Computed values

| compound | symmetry | case | theory | remark | result | experimental value |
|---|---|---|---|---|---|---|
| tetragonal SrLa2Cu2O6 | I4/mmm | - | r²SCAN and HSE06 | - | highest polar LO phonon frequency 683 cm^-1 | - |
| GaMoO3 | C2/c | - | r²SCAN+U and HSE06 | - | static dielectric constant 8.3 | - |
| triclinic CaSi2B2O8 | P-1 | - | HSE06 | - | high-frequency dielectric constant ε_∞ 3.13; optical index n 1.77; refractive index anisotropy (Δn) 0.015; reflectance in the transparent region below the gap 0.077; electronic polarizability 10.7 Å³ per formula unit | CaSi2B2O8 (danburite): refractive index = 1.63 (at 589 nm, mean index); CaSi2B2O8 (danburite, Pnma): size of the birefringence = 0.006 (single crystal, at 589 nm) |
| ReCl3 | R-3m | at 300 K | r²SCAN+rVV10 | - | phonon frequency below which 50% of the heat is carried 21 cm^-1; phonon frequency below which 90% of the heat is carried 58 cm^-1 | - |
| K2TiHF7 | P21/m | - | HSE06 | - | high-frequency dielectric constant ε_∞ 2.01; optical index n 1.42; refractive index anisotropy (Δn) 0.036; reflectance in the transparent region below the gap 0.030; electronic polarizability 9.61 Å³ per formula unit | - |
| hexagonal BaAgSb | P6_3/mmc | electrons | r²SCAN+SOC | The undoped crystal's own electrons and holes change the coefficient by 10 μV/K or more up to 10¹⁸ per cm³ at 300 K, up to 10¹⁹ at 600 K and up to 10²⁰ at 900 K, and the second set's often at heavier doping and lower temperature too. Those values, of which some even have their sign reversed, hang on the gap, and on giving electrons and holes the same relaxation time. r2SCAN usually makes a gap too narrow. HSE06 gives these bands a gap of 0.33 eV | peak relaxation-time-normalized power factor at 300 K 13 ×10¹⁰ W/(m K² s); peak relaxation-time-normalized power factor at 600 K 37 ×10¹⁰ W/(m K² s); peak relaxation-time-normalized power factor at 900 K 70 ×10¹⁰ W/(m K² s) | - |
| tetragonal La2Fe2O3S2 | I4/mmm | - | r²SCAN and HSE06 | - | centre of the most intense infrared absorption band 309 cm^-1; I_IR of the strongest band 2373 km/mol; IR intensity summed over all modes 7609 km/mol; highest polar LO phonon frequency 561 cm^-1 | - |
| K3LiP2O7 | C2221 | - | r2SCAN | - | max. longitudinal piezo coefficient e 0.08 C/m2; effective d_33 along the optimum direction 1.6 pC/N; maximum shear piezoelectric response d_shear 5.4 pC/N; magnitude of d_h 0.0 pC/N; maximum longitudinal g coefficient 28.9 mV m/N; largest electromechanical coupling k_t² 0.2 % | - |
| cubic Ti4As3 | I-43d | - | r2SCAN | - | superconducting pairing gap 1.2 meV; relative spread of the superconducting gap 19 %; London penetration length 99 nm; coherence length 23 nm; renormalized Sommerfeld coefficient γ_0(1 + λ_ep) 24 mJ/(K² mol of formula units); spin-summed density of states at the Fermi energy 0.81 per eV per atom | - |
| In2S3 | Imm2 | - | r²SCAN and r²SCAN+rVV10 | - | largest linear electro-optic coefficient 16.3 pm/V; max. electro-optic FOM (n³r) 213 pm/V; largest electro-optic n³r normalised to the permittivity along the field 12.6 pm/V | - |
| hexagonal KZnAs | P6_3/mmc | - | r²SCAN+rVV10 | - | cell volume per atom 25.7 A^3/atom | volume = 26.43 Å³/atom (diffraction) |
| tetragonal Cu2CrSe4 | I-42m | - | r²SCAN+rVV10 and r²SCAN | signs depend on the cell's orientation | piezoelectric constant e14 -0.10 C/m2; piezoelectric constant e36 0.07 C/m2 | - |